First-principles data

Formula, Symmetry, System, experimental value, Method, Remark, Calculated smallest direct gap [eV]
ScIn3N4, "Pm-3m, no. 221", -2.4% strain applied along the [111] axis, -, PBE0, -, 2.229
BVO4, "Cmmm, no. 65", -, -, DFT-PBE, doubtful: the gap is so narrow that the bands may be crossed or inverted, 0.137
Sr2ZrSnO6, "I4/m, no. 87", (110)-plane biaxial strain: -2%, -, hybrid DFT (HSE06), -, 6.226
argutite (germanium dioxide), -, under 6 GPa, "GeO2 (rutile, P42/mnm) at ambient pressure: band gap = 4.68 eV (10 K, optical absorption)", TPSS, -, 1.568
indium oxyfluoride, "Fddd, no. 70", (010)-plane biaxial strain: +1.5%, -, DFT-PBEsol, -, 1.121
SnHfS3, "Pnma, no. 62", -, -, HSEsol, -, 1.429
HfPtSi, "F-43m, no. 216", "biaxially strained by +2% in the (110) plane, cell otherwise fixed", -, GW (G0W0@PBE), -, 1.973
monoclinic Ba2BiTaO6, -, "biaxially strained by -1.5% in the (100) plane, cell otherwise fixed", "Ba2BiTaO6 (R-3): band gap = 3.2 eV (film, 40 nm, optical absorption)", DFT-PBEsol, -, 2.326
LaYAl2O6, "P4/mmm, no. 123", under 4.5 GPa, -, AM05, -, 3.481
Ca2MgHgN2I2, "Cmm2, no. 35", -, -, HSE06@PBE, -, 1.911
strontium hafnate, "Pnma, no. 62", -, "SrHfO3 (Pnma): band gap = 6.1 eV (film, spectroscopic ellipsometry)", HSE06@PBE, -, 6.071
YAl2GaN4, I4/mmm, -, -, DFT-PBE, -, 1.496
SiO2, P6222, -, "SiO2 (P42/mnm): optical gap = 8.75 eV (single crystal, 290 K, optical absorption threshold)", hybrid DFT (HSE06), -, 7.716
KLaZr2O6, P4/mmm, -, -, DFT (r2SCAN), -, 3.788
Mg2CrSeO8, "Amm2, no. 38", same cell size and shape as Mg2CrMoO8, -, HSEsol, -, 3.840
CdSiO3, C2/m, on the lattice of HgSiO3, "unstrained CdSiO3 (P21/c): band gap = 5.1 eV (powder, 10 K, synchrotron UV-VUV luminescence excitation edge)", vdW-DF, -, 1.979
MgAl4ZrN6, "Cm, no. 8", -, -, DFT-PBEsol, -, 3.469
MgCdHgSe3, "P3m1, no. 156", (11-20)-plane biaxial strain: +1.6%, -, HSE06@PBE, -, 0.923
cesium silver antimony bromide double perovskite, "Fm-3m, no. 225", -, -, DFT (r2SCAN), -, 2.211
Sc2GaAlN4, P3m1, -0.8% biaxial strain in the (0001) plane, -, DFT-PBEsol, -, 2.684
Al4AsP3, "P-43m, no. 215", same cell size and shape as Ga4AsP3, -, PBE0@PBE, -, 2.608
SnHfO3, "R-3, no. 148", (0001)-plane biaxial strain: -3%, -, PBE0@PBE, -, 4.787
Al4PAs3, "Pmm2, no. 25", (001)-plane biaxial strain: +2.25%, -, HSE06@PBE, -, 1.875
MgZnSnO4, "Imma, no. 74", -, -, HSE06@PBE, -, 2.783
GeSiO4, "P21, no. 4", +2% strain applied along the [100] axis, -, HSE06@PBE, -, 5.891
Sc2GaAlO6, "Cm, no. 8", under 7.5 GPa, -, GW (G0W0@PBE), -, 5.915
Ba2OBr2, "Cmmm, no. 65", -, -, HSE06@PBE, -, 4.768
cubic lead titanate, -, -, -, hybrid DFT (HSE06), -, 2.557
Pb2OF2, "C2/m, no. 12", same cell size and shape as Sn2OF2, -, HSE06@PBE, -, 3.601
Ti3SiO8, Pm, -, -, DFT-PBEsol, -, 2.888
CdInS2Cl, P2/m, -, -, HSE06@PBE, -, 1.486
YScAl2N4, "P2/m, no. 10", -, -, DFT (r2SCAN), -, 1.079